Computed values

1. Ag2FeGeS4 (space group Pmn21): r2SCAN heat of formation -0.37 eV per atom
2. rocksalt yttrium monoselenide (space group Fm-3m, No. 225): isotropic Eliashberg theory in r2SCAN Tc obtained from the isotropic Eliashberg equations with the r²SCAN functional 6.2 K [measured: superconducting temperature 2.5 K (NaCl type)]
3. CdSnO3 (space group Pnma): derived from AMSET without the carriers' screening of phonons (r2SCAN's bands fitted to HSE06's, with spin-orbit coupling), and from the phonons' Boltzmann equation (r2SCAN) n-type zT_max at 900 K with κ_lat extrapolated from 300 K 0.134
4. hexagonal GaTi4N3 (space group P6_3/mmc, No. 194): r2SCAN+DMFT at 600 K with no U on the anions, paramagnetic, from the conductivity under 0.5 eV plasma energy from the DMFT conductivity integrated up to 0.5 eV 3.53 eV
5. Li2CdGeO4 (space group Pmn21): at 0 K, r2SCAN+rVV10 maximum clamped Pockels coefficient r^S 1.55 pm/V, maximum clamped electro-optic figure of merit n³r 9.5 pm/V, maximum clamped n³r/ε (ε along the applied field) 1.24 pm/V
6. tetragonal Hf4ZrN4 (space group I4/m, No. 87): G₀W₀@r2SCAN G0W0 electron lifetime at 2 eV 7.2 fs, electron IMFP at 2 eV (G0W0) 4.0 nm, electron IMFP at 5 eV (G0W0) 0.6 nm, inelastic lifetime τ of 2 eV holes in the G0W0 approximation 5.4 fs, inelastic mean free path (IMFP) of 2 eV holes from G₀W₀ 2.5 nm
7. monoclinic Zr2TaTe6 (space group C2/m, No. 12): rev-vdW-DF2 volume per atom 28.7 A^3/atom
8. InTe (space group Fm-3m), (311) surface: r2SCAN+rVV10 γ_surf 0.44 J m⁻²
9. Ba2Mg(BO3)2 (space group R-3m): a photodiode's simulation (drift-diffusion, with HSE06's gap and AMSET on r2SCAN's bands) η × f_3dB 0.00 GHz, quantum efficiency η at λ = 213 nm 0.00 %
10. tetragonal Cu2GeSe4 (space group I-42m, No. 121): r2SCAN+rVV10, from the Fermi surface average plasma frequency 3.42 eV
11. orthorhombic Ba2MnTiO5 (space group Ima2, No. 46): r2SCANh maximum local magnetic moment 3.62 Bohr magnetons, net magnetization 0.00 T, energy of the lowest non-ferromagnetic order relative to the ferromagnetic state -147 meV per magnetic atom
12. orthorhombic NaV2O5 (space group Pmmn, No. 59): r2SCAN+U heat of formation -2.42 eV per atom
13. cubic Sc4AsSe3 (space group Pm-3m, No. 221): r2SCAN elastic shear modulus 53 GPa, Young modulus 134 GPa
14. full-Heusler Co2FeGa (210) surface: r2SCAN work function φ 4.28 eV
15. orthorhombic MgFeSiO4 (space group Pnma, No. 62): r2SCAN+U elastic shear modulus 59 GPa, Young modulus 155 GPa
16. orthorhombic LiBa4Ag3 (space group Pmm2, No. 25): r2SCAN+rVV10 heat of formation -0.16 eV per atom
17. P4S3 (space group Pnma): r2SCAN+D4 heat of formation -0.15 eV per atom [measured: P4S3 (A): formation enthalpy -53.5 kcal/mol, or -0.331 eV/atom (298 K)]
18. rhombohedral CdZnSeS (space group R3m, No. 160): r2SCAN+rVV10 aa component of the lattice thermal conductivity tensor at 300 K (BTE with r2SCAN force constants) 5.04 W/(m K), b-axis κl at T = 300 K obtained by solving the BTE with the r²SCAN functional 5.04 W/(m K), lattice thermal conductivity κL in the c direction at 300 K from the phonon BTE with the r2SCAN functional 5.34 W/(m K), cutoff MFP giving half of the total lattice thermal conductivity at 300 K by the BTE with the r2SCAN meta-GGA 80.0 nm, directionally averaged lattice thermal conductivity κl at 300 K for a monoisotopic composition (Peierls–Boltzmann equation, r2SCAN) 5.24 W/(m K), four-phonon scattering fraction for heat-carrying modes at 300 K from the Boltzmann transport equation with r2SCAN 25.0 %
19. ilmenite-type TiSnO3: r2SCAN+rVV10 bulk modulus 44 GPa [measured: bulk modulus 23 GPa (synchrotron powder diffraction in a diamond anvil cell to 19 GPa)]
20. tetragonal Al2GeTe (space group I-42d, No. 122), temperature: 300, mass of: Al, mass: 69.7: Boltzmann equation in the hybrid HSE06, with Al's mass set to 69.7 orientationally averaged κph at T = 300 K from the BTE with HSE06 force constants and an artificial mass for one element 13.51 W/(m K), phonon thermal conductivity κph in the best heat-conducting direction at 300 K from HSE06 Boltzmann transport, with the mass of one atomic species altered 13.63 W/(m K), smallest principal value of the HSE06 BTE lattice thermal conductivity tensor at 300 K with the mass of one element artificially altered 13.27 W/(m K), lattice thermal conductivity anisotropy ratio κ_max/κ_min at 300 K (BTE, HSE06, one element's mass changed) 1.03, average isotopically pure lattice thermal conductivity at 300 K (BTE, HSE06, atomic mass of one element changed) 13.86 W/(m K), mean relative phonon linewidth at 300 K (BTE, HSE06, one element's mass changed) 0.80 %
21. monoclinic Ba2V2Te2O11 (space group P2_1/m, No. 11), temperature: 300: HSE06 component of the lattice thermal conductivity tensor along c at 300 K (DFT-HSE06, BTE) 0.75 W/(m K)
22. Ca2PtGe3 (space group P6/mmm): r2SCAN net magnetization 0.00 μB/atom
23. rhombohedral In3VO6 (space group R3, No. 146), temperature: 300: Boltzmann equation in r2SCAN+U mean fractional linewidth ⟨Γ/ω⟩ at T = 300 K from the r2SCAN+U phonon Boltzmann equation 2.50 %, proportion of κ_lat due to intermode phonon tunnelling at 300 K (Boltzmann transport, r²SCAN+U) 5.00 %
24. monoclinic Ga2Ge2O7 (space group C2/c, No. 15): HSE06 calculated Eg 4.73 eV